Q: What does mTASK give for monoclinic RaSe$_2$ in C2/c (at the lattice parameters of RaS$_2$)?
A: The calculated band gap is 1.58 eV.

Task: estimate the PET-MAD-S 1.6+D3(BJ) (machine-learned potential) result for cinnabar (HgS) in P3221 (+0.8% biaxial strain in the (11-20) plane) (remark: without LO-TO splitting).
Answer: highest zone-center phonon frequency 337 cm-1
Measurements on unstrained HgS (cinnabar, P3121) find a highest zone-centre phonon of 347.6 cm⁻¹ (powder, Raman spectroscopy).

Q: What does DFT-PBEsol give for InAl3N4 in Pm (+2% biaxial strain in the (010) plane, other dimensions held)?
A: The energy relative to the unstrained cell is 12.12 meV/atom and the mean in-plane stress, positive in tension is 8.143 GPa.

Task: estimate the HISS result for monoclinic CoInSi in P2$_1$/m.
Answer: calculated band gap 0.00 eV

Q: What does optB86b-vdW give for trigonal NiAuIn$_2$ in P$\bar{3}$m1?
A: The density of states within about 0.4 eV of the Fermi level is 0.454 states/eV per atom.

Task: estimate the DFT-PBEsol result for monoclinic Al$_2$InGa$_2$As$_5$ in Cm ((010) biaxial strain, ε = +2.4%).
Answer: lowest optical phonon at the zone centre (negative if imaginary) 52.81 cm⁻¹

Task: estimate the GFN1-xTB (tight binding) result for monoclinic SnGe$_5$SiC in Pm.
Answer: bulk modulus 80 GPa

Task: estimate the DFT-HSE06 result for orthorhombic ZrTa$_2$C in Cmmm (+2% equibiaxial strain in (001), other strain components zero).
Answer: density of states within about 0.2 eV of the Fermi level 0.525 states/eV per atom, mean Fermi velocity 4.085 10⁵ m/s, energy relative to the unstrained cell 18.96 meV/atom and mean in-plane stress, positive in tension 8.897 GPa

Q: What does CHGNet 0.3.0 (machine-learned potential) give for tetragonal Pd$_8$TeS in P$\bar{4}$ ((001) biaxial strain, ε = -2.4%) (remark: without LO-TO splitting)?
A: The highest zone-center phonon frequency is 229 cm-1.

Q: What does PET-OMat-S+D3(BJ) (machine-learned potential) give for rhombohedral AuAlSe$_2$ in R$\bar{3}$m (remark: without LO-TO splitting)?
A: The highest zone-center phonon frequency is 376 cm-1.

Task: estimate the HLE17 result for tetragonal Cs$_2$NbOF$_5$ in I4mm (remark: doubtful).
Answer: hole mass (harmonic mean over directions) 5.862 m_e

Task: estimate the optB88-vdW result for tetragonal Au$_3$ZnGa$_2$ in P4/mmm (remark: doubtful: it includes the strain energy of another functional's geometry).
Answer: formation energy -0.10 eV/atom